Computed values

We ran MACE-MPA-0 (machine-learned potential) on TiNbSi4 in F222 (-1.2% uniaxial strain along [010]) and found that its energy relative to the unstrained structure is 1.924 meV atom⁻¹ and its tension-positive uniaxial stress is -3.574 GPa. We ran WC on MgIr₂Sn₂ in P4/nmm (remark: doubtful) and found that its electronic DOS in a window of about ±0.2 eV centered on the Fermi energy is 0.315 states/eV per atom. Measurements on unstrained Cs2UO2Cl4 (C2/m) find a refractive index of 1.687 (at 589 nm, greatest principal value). When Cs2UO2Cl4 in C2/m (+0.75% biaxial strain in the (001) plane) is calculated with GGA-PBEsol, the softest optical mode frequency at q = 0 (negative if unstable) is 32.05 cm⁻¹, the ε_∞ (isotropic average) is 2.970 and the long-wavelength index of refraction (isotropic average) is 1.723. When Ni₂AgIn₂ in P3m1 is calculated with r2SCAN meta-GGA, the density is 8.922 g cm⁻³, the average nearest-neighbor distance is 2.578 Å, the unit-cell parameter a is 4.304 Å, the unit-cell edge length c is 5.278 Å and the mean distance between the silver site and the 11 closest atoms is 2.844 Å. We ran r2SCAN-L on MgV₃Fe₈ in R3m (remark: doubtful: it includes the strain energy of another functional's geometry) and found that its ΔE_f is 0.01 eV/atom. We ran PET-MAD-S 1.6 (machine-learned potential) on NaTlGeF₆ in F-43m and found that its bulk modulus is 35 GPa. When Sn₂Te₃ in R-3m (biaxially strained by +1.2% in the (0001) plane) is calculated with r2SCAN+rVV10 (remark: doubtful), the energy relative to the unstrained structure is 1.842 meV atom⁻¹. When Hf3NbCN3 in Amm2 (-0.5% biaxial strain in the (001) plane) is calculated with r2SCAN meta-GGA, the electronic DOS in a window of about ±0.2 eV centered on the Fermi energy is 0.286 states/eV per atom, the energy relative to the unstrained structure is 1.243 meV atom⁻¹ and the average in-plane stress (σ_xx + σ_yy)/2 (tensile > 0) is -3.439 GPa. When Cs₂PtF₆ in P-3m1 (+0.75% shear deformation between [1-100] and [11-20]) is calculated with r2SCAN meta-GGA, the average nearest-neighbor distance is 2.218 Å, the d_min(Pt–first shell) is 1.959 Å and the longest Pt–neighbour distance in the first coordination sphere is 1.960 Å. When TaCo6Cu in P4/mmm (+1% uniaxial strain along [001]) is calculated with GGA-PBEsol, the average lateral strain is -0.371 %. We ran LMBJ on K₃AlP₂ in C2/c and found that its effective mass of electrons is 0.51 m_e. We ran r2SCAN meta-GGA on Mg₂SnS₄ in I-42m (biaxially strained by +3.6% in the (100) plane) and found that its average volume per atom is 25.9 Å3/atom. Measurements on SrCuSeF (P4/nmm) find a volume of 18.25 Å³/atom (diffraction). We ran GGA-PBEsol on SrCuSeF in P4/nmm and found that its average volume per atom is 17.6 Å3/atom. When PbSnHgSe₃ in P2₁/m is calculated with GGA-PBEsol, the ΔE_f is -0.32 eV/atom. We ran G0W0+BSE on CoCl₃ in P-31m and found that its median optical transition energy E_med is 8.204 eV. In experiments on unstrained V3B4 (Immm), the volume is 8.62 Å³/atom (295 K, diffraction). When V₃B₄ in Immm ([001] axis strained uniaxially by -1.5%) is calculated with MACE-MPA-0 (machine-learned potential), the average volume per atom is 8.5 Å3/atom. When Hf₂PdSb₃ in P-4m2 is calculated with r2SCAN-L, the electronic DOS in a window of about ±0.2 eV centered on the Fermi energy is 0.488 states/eV per atom. We ran PET-OMat-S (machine-learned potential) on BaRhPb₃ in I4mm and found that its bulk modulus is 50 GPa. We ran GGA-PBEsol on Sc3NiZn2 in P4/mmm and found that its average volume per atom is 17.0 Å3/atom. We ran PBEsol+DMFT on Y2V2O7 in Fd-3m (at 1.5 GPa) and found that its calculated VBM–CBM gap is 0.67 eV. We ran MACE-MPA-0 (machine-learned potential) on Cu₄Hf₂Te₅S in Cm and found that its bulk modulus is 33 GPa. When Y2Ni3TlGe4 in P-4m2 is calculated with MACE-MPA-0 (machine-learned potential), the average volume per atom is 17.9 Å3/atom. When Sr4PdAu3 in Pmm2 is calculated with GGA-PBEsol, the ΔE_f is -0.69 eV/atom. We ran PET-OMat-S (machine-learned potential) on Ca₄Ir₂RuPtN₄ in Fmmm and found that its bulk modulus is 102 GPa. We ran MACE-MPA-0 (machine-learned potential) on Hf₂Ti₃Fe in R-3m (remark: without LO-TO splitting) and found that its highest phonon wavenumber at q = 0 (without LO–TO splitting) is 253 cm⁻¹. When Y2Si2O7 in P21/m (-2% biaxial strain in the (001) plane) is calculated with GGA-PBEsol (remark: doubtful), the hole conductivity effective mass (directional harmonic mean) is 4.226 m_e. When Al₃N₂As in Cmc2₁ (biaxially strained by +1.5% in the (001) plane) is calculated with r2SCAN meta-GGA, the hole conductivity effective mass (directional harmonic mean) is 1.017 m_e, the energy relative to the unstrained structure is 5.865 meV atom⁻¹ and the average in-plane stress (σ_xx + σ_yy)/2 (tensile > 0) is 4.639 GPa. We ran DFT-LDA on CoNi3Al2 in P4mm and found that its magnetic moment is 0.01 Bohr magnetons per atom. When MnFe₂Pd₂Ni₇ in Pmm2 (biaxially strained by +1.5% in the (001) plane) is calculated with rMS-RPBEl, the magnetic moment is 1.29 Bohr magnetons per atom. We ran r2SCAN meta-GGA on Ti4Pd3Au in Pm (on the lattice of Zr4Pd3Au) and found that its electronic DOS in a window of about ±0.2 eV centered on the Fermi energy is 1.126 states/eV per atom. When MnFe₂Co₄Pt₂ in P3m1 is calculated with rVV10, the magnetic moment is 1.54 Bohr magnetons per atom. We ran SevenNet-0+D3(BJ) (machine-learned potential) on F in R-3m (at 2 GPa) and found that its average volume per atom is 14.4 Å3/atom.